First-principles data

Task: estimate the MACE-MPA-0 (machine-learned potential) result for ordered MgS0.25Se0.25Te0.5 [P3m1, #156] (remark: without LO-TO splitting).
Answer: highest Γ-point phonon frequency 350 cm-1

Task: estimate the DFT-HSE06 result for monoclinic Ag2CO3 (under +1.5% shear between [001] and [010]).
Answer: frequency of the lowest Γ-point optical mode (negative values denote imaginary frequencies) 18.63 cm-1

Q: What does GW (G0W0@HSE06) give for roquesite (CuInS2)?
A: The computed Eg (direct) is 1.042 eV.
Experiment gives it a band gap of 1.5 eV (chalcopyrite).

Task: estimate the DFT-HSE06 result for LaInO3 [P63/mmc, #194] (remark: without LO-TO splitting).
Answer: highest Γ-point phonon frequency 641 cm-1

Q: What does DFT-HSE06 give for LiSb3O4Cl2 [Amm2, #38] ((100) plane strained biaxially by +3%)?
A: The average volume per atom is 17.5 Å^3/atom.

Task: estimate the r2SCAN+rVV10 result for Sc2Zr2FeRuCo2 [I4mm, #107] ((001) plane strained biaxially by -1.2%).
Answer: average volume per atom 15.4 Å^3/atom

Task: estimate the DFT-r2SCAN result for MgHg3SeTe3 [R3m] (+1.6% biaxial strain in the (0001) plane, other dimensions held).
Answer: ⟨dNN⟩ 2.793 angstrom, minimum first-shell coordination distance d_min of Hg 2.694 angstrom and first-shell Hg bond distance (max.) 2.873 angstrom

Task: estimate the DFT-HSE06 result for LaTiTaO6 [P-31c, #163] ((0001) plane strained biaxially by -0.5%).
Answer: computed electronic band gap 5.24 eV

Task: estimate the DFT-r2SCAN result for W2Co3Al [Cmmm, #65] (-3.6% equibiaxial strain in (001), other strain components zero).
Answer: ⟨dNN⟩ 2.365 angstrom, minimum first-shell coordination distance d_min of Al 2.265 angstrom and first-shell Al bond distance (max.) 2.705 angstrom

Q: What does DFT-r2SCAN give for ScPtPdIn [F-43m, #216] (-3.6% equibiaxial strain in (111), other strain components zero)?
A: The ⟨dNN⟩ is 2.737 angstrom, the minimum first-shell coordination distance d_min of Pd is 2.735 angstrom and the first-shell Pd bond distance (max.) is 2.844 angstrom.

Task: estimate the DFT-PBEsol result for NaBiS2 [R-3m, #166].
Answer: frequency of the lowest Γ-point optical mode (negative values denote imaginary frequencies) 92.14 cm-1

Q: What does DFT-HSE06 give for IrNi [P4/mmm, #123] (in the IrRh lattice)?
A: The magnetic moment is 1.05 Bohr magnetons per atom.

Task: estimate the DFT-PBEsol result for Nb2InB2 [Cmmm, #65].
Answer: average volume per atom 13.5 Å^3/atom

Task: estimate the r2SCAN+SOC result for La4Au2Zn5Ag [Fmm2, #42].
Answer: computed electronic band gap 0.00 eV

Task: estimate the SevenNet-l3i5 (machine-learned potential) result for Sc2PbSnO6 [R3, #146].
Answer: elastic stiffness constant C44 49.92 GPa, ν_VRH 0.322, longitudinal wave velocity of the polycrystalline aggregate 5.712 km s⁻¹, S-wave velocity of the polycrystalline material 2.927 km s⁻¹ and Debye characteristic temperature from elastic data 410.6 K

Q: What does DFT-HSE06 give for ordered Mg0.5Cd0.25Zn0.25O [I-42m, #121]?
A: The computed Eg (direct) is 2.993 eV.

Task: estimate the mBEEF result for Ca2Mg3Pd2 [C2/m, #12].
Answer: electronic density of states near the Fermi level (within about 0.2 eV) 0.484 states/eV per atom

Task: estimate the DFT-HSE06 result for Ru3Al5 [P2/m, #10].
Answer: average volume per atom 15.2 Å^3/atom

Q: What does DFT-PBEsol give for VPd2Au [P4/mmm, #123] (uniaxially strained by -0.75% along [100])?
A: The average volume per atom is 14.7 Å^3/atom.

Task: estimate the TASK result for Ba4CaS5 [R-3m].
Answer: computed electronic band gap 3.59 eV

Q: What does PET-OMat-S (machine-learned potential) give for SrLaAu4 [Cmmm, #65]?
A: The highest phonon frequency at q = 0 for the cell used in the calculation is 128.9 cm-1.

Task: estimate the DFT-r2SCAN result for CdP2 [Pna21, #33] ((001) plane strained biaxially by -1.2%).
Answer: average volume per atom 23.1 Å^3/atom
Experimentally, unstrained CdP2 (Pna21) has a volume of 23.07 Å³/atom (diffraction).

Q: What does DFT-PBEsol give for Zr4AuAg [P4/mmm, #123]?
A: The electronic density of states near the Fermi level (within about 0.2 eV) is 0.596 states/eV per atom, the VRH shear modulus G is 43.43 GPa, the Hill Young's modulus EH is 116.5 GPa, the elastic stiffness constant C11 is 178.5 GPa, the elastic stiffness constant C12 is 70.35 GPa and the elastic stiffness constant C13 is 113.4 GPa.

Q: What does HISS give for Cu2GeS2Se [Imm2, #44] ((001) plane strained biaxially by -0.5%) (remark: doubtful)?
A: The computed Eg (direct) is 1.284 eV.

Task: estimate the HSE12s result for LiBa2CuP2 [P-6m2, #187].
Answer: computed electronic band gap 0.99 eV

Task: estimate the DFT-r2SCAN result for fcc Pt ((111) plane strained biaxially by +0.75%).
Answer: average volume per atom 15.4 Å^3/atom
As measured, unstrained Pt (Fm-3m) has a volume of 15.09 Å³/atom (diffraction).

Q: What does optPBE-vdW give for Cd3InGa2Sb3S3 [Cm, #8]?
A: The formation energy from the elements is -0.41 eV atom⁻¹.

Task: estimate the DFT-r2SCAN result for CaCuMgSi2 [I-4m2, #119].
Answer: formation energy from the elements -0.36 eV atom⁻¹

Q: What does DFT-PBEsol give for Mo5Sn [Cmmm, #65]?
A: The formation energy from the elements is 0.13 eV atom⁻¹.

Task: estimate the MACE-MPA-0 (machine-learned potential) result for NaSr2AcTe3Se [Pm, #6].
Answer: VRH shear modulus G 19.79 GPa, Hill Young's modulus EH 49.35 GPa, highest phonon frequency at q = 0 for the cell used in the calculation 155.3 cm-1, mixing energy relative to NaSr2AcTe4 and NaSr2AcSe4 in the P2/m structure 3.535 meV atom⁻¹, ν_VRH 0.247 and longitudinal wave velocity of the polycrystalline aggregate 3.379 km s⁻¹

Q: What does TASK give for K2LiTlI4 [P2/m, #10]?
A: The hole effective mass (harmonic mean over directions) is 1.195 m0.

Task: estimate the DFT (LDA) result for AlRh [I41/amd, #141].
Answer: formation energy from the elements -0.74 eV atom⁻¹
Measurements on AlRh (Pm-3m) find a formation enthalpy of -212.7 kJ/mol, or -1.102 eV/atom (powder, direct synthesis calorimetry).